Computed values

Compound; Space group; experimental value; Functional; Calculated smallest direct gap [eV]
HfO2 (hafnium oxide); #137; HfO2 (phase not stated): smallest direct gap 5.9 eV; PBE0@PBE; 7.370
RbGeCl3; P21/m; optical gap 3.9 eV (powder, UV-visible absorption edge); PBE; 3.611